rev-vdW-DF2 predicts that a sheet of PbCl2 (two layers, parallel, Cl over Pb) has an electron affinity of 4.48 eV.
PET-OMat-S (machine-learned potential) predicts that ZrSnSe2S2 (Cmm2) (4 + 4 superlattice) has a volume of 25.7 Å³ per atom.
LDA predicts that a sheet of WS2 (two layers, turned 180°, S over a hollow) has an ionization potential of 5.54 eV.
PBE+D3(BJ) predicts that a sheet of InS (two layers, parallel, S over In) has an electron affinity of 4.70 eV.
PBEsol gives chalcopyrite InAgSe2 (I-42d, #122) a volume of 27.3 Å³ per atom. Measurements on it find a volume of 27.00 Å³/atom (diffraction).
PBEsol predicts that OsRu (P-6m2, #187) (1 + 1 superlattice) has a computed band gap of 0.00 eV.
rev-vdW-DF2 predicts that ordered NbS0.5Se0.5Te (P3m1, #156) has a density of 6.416 g/cm³, a mean distance to the nearest neighbour of 2.630 Å, a lattice constant a of 3.527 Å, a lattice constant c of 13.26 Å and a mean distance from Nb to its 6 nearest neighbours of 2.676 Å.
PBE gives body-centered tetragonal Sn (I4/mmm, #139) a volume of 27.9 Å³ per atom. As measured, it has a volume of 29.51 Å³/atom (diffraction).
HSE06@PBE gives ordered In0.25Ga0.25Al0.5N (Pm, #6) (1 + 1 superlattice) a computed band gap of 2.72 eV.
PBEsol gives HfZrN (Cmmm) (1 + 1 superlattice) a formation energy of -1.40 eV per atom.
PET-OMat-S (machine-learned potential) predicts that NiPdGeSi (Pm, #6) has a volume of 14.4 Å³ per atom.
PBE predicts that L10 NiPd (P4/mmm) (1 + 1 superlattice) has a volume of 13.2 Å³ per atom.